At the LDA level, a 2D form of ordered AlTe0.5Se0.5 shows a computed min. direct gap of 1.854 eV.
According to HSE06@PBE, K4HgP2 (R-3m) has a computed min. direct gap of 1.736 eV.
According to SCAN, ordered PbS0.2Te0.8 (I4/mmm) (at 0.5 GPa) has a computed min. direct gap of 0.590 eV.
At the GW (G₀W₀@PBE) level, rubidium calcium trichloride (Pm-3m) shows a computed min. direct gap of 7.894 eV.
As measured, SnO2 (P42/mnm) has a band gap of 3.5 eV (approximate). At the HSE06@PBE level, rutile SnO2 (P42/mnm) shows a computed min. direct gap of 2.347 eV.
At the HSE06 level, ordered Ca0.5Sr0.5HfO3 (P4/mmm) (at 12 GPa) shows a computed min. direct gap of 5.730 eV.
According to HSE06, PbSc2TiO6 (R32) (at 3 GPa) has a computed min. direct gap of 2.929 eV.
At the LDA level, As3N5 (Imm2) shows a computed min. direct gap of 1.679 eV.
According to HSE06@PBE, TeSe5 (C2) (+1.2% biaxial strain in the (001) plane) has a computed min. direct gap of 0.802 eV.
At the r2SCAN level, NaO4I (I41/a) shows a computed min. direct gap of 2.686 eV.
At the PBE level, Ge2SiN4 (I-42d) shows a computed min. direct gap of 2.446 eV.
At the PBEsol level, SrPbTi2O6 (Amm2) (-1% biaxial strain in the (001) plane) shows a computed min. direct gap of 1.801 eV.
At the LDA level, Sc2In2AlGaN6 (Pm) shows a computed min. direct gap of 1.561 eV.
At the HSE06@PBE level, magnesium aluminium oxide (Imma) shows a computed min. direct gap of 6.583 eV.
At the PBEsol level, Ba3BPO3 (P63/mmc) shows a computed min. direct gap of 1.663 eV.
According to HSE06@PBE, Cd5ZnS5Se (P3m1) has a computed min. direct gap of 1.674 eV.
At the HSE06@PBE level, cubic calcium hafnium oxide (at 6 GPa) shows a computed min. direct gap of 5.946 eV.
According to LDA, InAl2N3 (P3m1) (-1.5% biaxial strain in the (0001) plane) has a computed min. direct gap of 1.240 eV.
At the PBEsol level, Li4SrSe2I2 (P4/mmm) (-2% uniaxial strain along [110]) shows a computed min. direct gap of 1.965 eV.
At the B3LYP level, FeSb2S4 (Pnma) (at 9 GPa) (remark: doubtful: the step to a band edge, which was taken from another method's bands, may not hold here) shows a computed min. direct gap of 1.861 eV.
In experiments on Cd0.5Zn0.5Se (alloy, F-43m), the band gap is 2.1 eV (experimental value quoted from Adachi's 2009 compilation). At the PBEsol level, ordered Cd0.5Zn0.5Se (R3m) shows a computed min. direct gap of 0.618 eV.
In experiments on SrTiO3 (cubic perovskite), the smallest direct gap is 3.75 eV (298 K, Gamma-Gamma). According to GW (G₀W₀@PBE), strontium titanium trioxide (P4mm) has a computed min. direct gap of 3.902 eV.
According to HSE06@PBE, LaYNb2O8 (C2) (+3.38% shear strain between [001] and [010]) has a computed min. direct gap of 5.778 eV.
According to HSE06@PBE, a 2D form of BiSbSe3 (+2% uniaxial strain along a shortest lattice vector, other dimensions held) has a computed min. direct gap of 1.455 eV.
According to HSE06@PBE, RbInHf2O6 (I-42m) (at 4 GPa) has a computed min. direct gap of 3.125 eV.
According to PBEsol, Rb2AgInCl6 double perovskite (-1.5% biaxial strain in the (001) plane) has a computed min. direct gap of 0.636 eV.
When LiI (NaCl structure, Fm-3m) at ambient pressure is measured, the band gap is 6.1 eV. At the LDA level, rock-salt lithium iodide (at 1 GPa) shows a computed min. direct gap of 4.674 eV.
According to HSE06@PBE, ordered Sn0.5Ge0.5S (Cmc21) has a computed min. direct gap of 1.574 eV.
According to HSEsol, a 2D form of hafnium(IV) selenide has a computed min. direct gap of 2.177 eV.
At the PBEsol level, ScInTe3 (P3m1) shows a computed min. direct gap of 0.550 eV.
In the lab, unstrained ZnS (4H, P63mc) shows a band gap of 3.85 eV. At the PBEsol level, 4H-zinc monosulfide (P63mc) (+0.8% biaxial strain in the (10-10) plane) shows a computed min. direct gap of 2.031 eV.
In experiments on GaP0.5As0.5 (alloy, F-43m), the smallest direct gap is 2.04 eV (polycrystal, 1e+17 carriers per cm³, 300 K, electroreflectance). According to mBJ, CuAu-ordered GaP0.5As0.5 (+1% uniaxial strain along [001], other dimensions held) has a computed min. direct gap of 2.063 eV.